Computed values

Q: What does GGA-PBEsol give for FeGePrSi [Amm2, No. 38] (-3% [001] uniaxial strain, lateral dimensions fixed)?
A: The ⟨d$_{NN}$⟩ is 2.475 Å, the shortest Fe–neighbor distance in the first coordination shell is 2.246 Å and the maximum first-shell Fe–neighbour separation r$_{max}$ is 2.309 Å.

Task: estimate the HSE result for Ga$_{2}$In$_{3}$N$_{5}$ [C2/m, No. 12].
Answer: crystal density 8.128 g/cm³, ⟨d$_{NN}$⟩ 2.138 Å, unit-cell parameter a 9.927 Å, lattice parameter b 4.523 Å, c-axis length 7.035 Å and conventional unit-cell parameter β 134.2 deg

Task: estimate the HSE06+D3 result for C$_{20}$H$_{16}$Br$_{2}$ [P$\bar{1}$, No. 2] (under biaxial strain of +0.8% in the (001) plane).
Answer: V/N 10.8 A^3/atom
As measured, unstrained C20H16Br2 (P-1) has a volume of 10.60 Å³/atom (133 K, diffraction).

Q: What does rVV10+U give for Ag2UO4 [I4/mmm]?
A: The theoretical min. direct gap is 1.318 eV.

Task: estimate the MS0 result for Fe2AsTe [P63/mmc].
Answer: near-Fermi-level density of states (DOS, window half-width ≈ 0.2 eV) 0.770 states/eV per atom, spin polarization near the Fermi level -7.93 % and maximum spin magnetic moment on a single atom 1.416 Bohr magnetons

Task: estimate the SOGGA11 result for Hg$_{5}$Se$_{4}$Te$_{4}$Zn$_{3}$ [P3m1, No. 156] (Cm site ordering, fraction of unlike pairs = 50%).
Answer: V/N 32.4 A^3/atom

Q: What does r²SCAN give for Al$_{2}$BaHfO$_{6}$ [P4/mmm, No. 123]?
A: The V/N is 10.4 A^3/atom.

Task: estimate the r2SCAN+D3(BJ) result for C$_{6}$H$_{3}$F$_{3}$ [C2/c, No. 15] (under an applied pressure of 3 GPa).
Answer: unit-cell parameter a 7.596 Å, lattice parameter b 10.53 Å, c-axis length 6.302 Å, crystal density 2.005 g/cm³, ⟨d$_{NN}$⟩ 1.207 Å and shortest H–neighbor distance in the first coordination shell 1.075 Å
As measured, C6H3F3 (C2/c) has a = 7.424, b = 11.59, c = 7.047 Å (single crystal, 233 K, single-crystal X-ray diffraction, on the paper's own axes).

Q: What does LC-ωPBE give for Cd$_{2}$PbSeTe$_{2}$ [P3m1, No. 156]?
A: The theoretical band-gap energy is 5.05 eV.

Q: What does DFT-LDA give for N3Cl [Cmc21] (at 4 GPa)?
A: The V/N is 12.7 A^3/atom.

Q: What does GGA-PBEsol give for AlAg3 [Pm-3m]?
A: The ΔE$_{f}$ is -0.09 eV per atom.

Task: estimate the r²SCAN result for Al$_{8}$Cu [I4/mmm, No. 139] (under biaxial strain of +2% in the (001) plane).
Answer: unit-cell parameter a 8.548 Å, c-axis length 3.885 Å, crystal density 3.269 g/cm³, ⟨d$_{NN}$⟩ 2.769 Å, shortest Cu–neighbor distance in the first coordination shell 2.758 Å and maximum first-shell Cu–neighbour separation r$_{max}$ 2.819 Å

Task: estimate the r2SCAN+D3(BJ) result for S$_{6}$SnTaZr [Cm, No. 8].
Answer: shortest Sn–neighbor distance in the first coordination shell 2.554 Å and maximum first-shell Sn–neighbour separation r$_{max}$ 2.636 Å

Task: estimate the MACE-MPA-0 (machine-learned potential) result for Al$_{15}$La$_{3}$O$_{37}$Zr$_{5}$ [Cc, No. 9].
Answer: ΔE$_{f}$ -3.19 eV per atom

Task: estimate the r²SCAN result for CSiSnTa [Pmm2, No. 25] (cell parameters taken from PbSiCSn) (remark: doubtful).
Answer: near-Fermi-level density of states (DOS, window half-width ≈ 0.2 eV) 0.807 states/eV per atom

Q: What does PET-OMat-S (machine-learned potential) give for InNbRu$_{2}$ [Fm$\bar{3}$m, No. 225]?
A: The bulk modulus B$_{0}$ is 206 GPa.

Task: estimate the DSH result for Sr2AuAsO6 [C2/m].
Answer: theoretical band-gap energy 4.33 eV

Q: What does OFR2 give for Al$_{2}$As$_{2}$Ga$_{2}$InN$_{3}$ [Cm, No. 8] (remark: doubtful: it includes the strain energy of another functional's geometry)?
A: The ΔE$_{f}$ is -0.50 eV per atom.

Task: estimate the r2SCAN+D3(BJ) result for Se$_{6}$TaTi$_{2}$ [C2/m, No. 12] (under biaxial strain of -2.4% in the (001) plane).
Answer: maximum first-shell Ti–neighbour separation r$_{max}$ 2.587 Å and relative change in the (001) interplanar spacing 2.792 %

Q: What does B3LYP give for hexagonal InN?
A: The theoretical band-gap energy is 0.95 eV.
As measured, it has a band gap of 0.7 eV (approximate).

Q: What does r²SCAN give for Al$_{2}$CoSn$_{2}$ [C2/m, No. 12]?
A: The near-Fermi-level density of states (DOS, window half-width ≈ 0.2 eV) is 0.385 states/eV per atom.

Task: estimate the GGA-PBEsol result for Mo$_{2}$NbO$_{6}$ [P4$_{2}$/mnm, No. 136] (under biaxial strain of -3% in the (100) plane).
Answer: V/N 10.9 A^3/atom

Task: estimate the r²SCAN result for SC16 AlAs.
Answer: G$_{Hill}$ 50.49 GPa, Young's modulus E in the Hill approximation 123.3 GPa, C$_{11}$ 138.4 GPa, C$_{12}$ 41.33 GPa and C$_{44}$ 51.84 GPa
As measured, AlAs (F-43m) has a shear modulus of 44 GPa and a Young's modulus of 116 GPa.

Q: What does HSE06+D3 give for C$_{7}$H$_{6}$FN$_{3}$O$_{4}$S$_{2}$ [P1, No. 1] (under biaxial strain of +2.4% in the (001) plane)?
A: The maximum first-shell N–neighbour separation r$_{max}$ is 1.295 Å.